DFT results

| Formula | Symmetry | System | experimental value | Functional | Remark | Result |
|---|---|---|---|---|---|---|
| CuLi3F6 | P21/c | - | - | r2SCAN meta-GGA | - | largest atom-resolved magnetic moment 1.22 Bohr magnetons; μ_0M_s 0.25 T; energy of the lowest non-ferromagnetic order relative to the ferromagnetic state 1 meV per magnetic atom |
| AlNb2N | P-3m1 | - | - | r2SCAN meta-GGA | - | average volume per atom 14.1 A^3/atom |
| InMgSe2 | I-4 | - | - | r2SCAN+rVV10 | - | heat of formation -0.85 eV per atom |
| Ta3HfYbGe4 | P-1 | spin-restricted | - | r2SCAN meta-GGA | - | heat of formation -0.61 eV per atom |
| Mn2TeO6 | P21212 | - | - | r2SCAN+U | - | largest atom-resolved magnetic moment 3.54 Bohr magnetons; μ_0M_s 0.95 T; energy of the lowest non-ferromagnetic order relative to the ferromagnetic state 17 meV per magnetic atom |
| Ba2K2OTe2 | I4/mmm | - | - | HSE06 hybrid DFT | - | calculated Eg (direct) 2.85 eV |
| Ti2O3F2 | Cmmm | compare: mixture | - | RPBE | - | volume calculated with the RPBE functional 13.39 A^3/atom; formation energy computed using the RPBE functional -3.033 eV per atom |
| ZnFe2O4 | I-42d | - | ZnFe2O4 (Fd-3m): volume = 10.74 Å³/atom (diffraction) | r2SCAN+U | - | average volume per atom 12.4 A^3/atom |
| BeMn4B3 | Pm | - | - | r2SCAN meta-GGA | - | average volume per atom 8.7 A^3/atom |
| AlTaO4 | C2/m | - | - | r2SCAN meta-GGA | - | heat of formation -3.21 eV per atom |
| Mn3Cs4F12 | P2/m | - | - | r2SCAN+U | the magnetic order is undecided | largest atom-resolved magnetic moment 4.24 Bohr magnetons; μ_0M_s 0.10 T; energy of the lowest non-ferromagnetic order relative to the ferromagnetic state -18 meV per magnetic atom |
| Dy2S3 | Pnma | - | - | DFT (PBE) | - | heat of formation -2.09 eV per atom |